First-principles data

rVV10 gives Bi2Te2S (C2/m) a volume of 33 Å³ per atom. In the lab, Bi2Te2S (R-3m) shows a volume of 32.29 Å³/atom (diffraction).

SOGGA predicts that L10 MnPd (No. 123) has a volume of 14 Å³ per atom. In the lab, it shows a volume of 14.84 Å³/atom (diffraction).